Computed values

According to DFT-PBEsol, orthorhombic germanium(II) sulfide (Pnma) (structure from r2SCAN with the rVV10 vdW correction) (remark: on the structure from r²SCAN+rVV10) has an ε∞ of 12.4. As measured, it has an electronic permittivity of 14.8 (along c).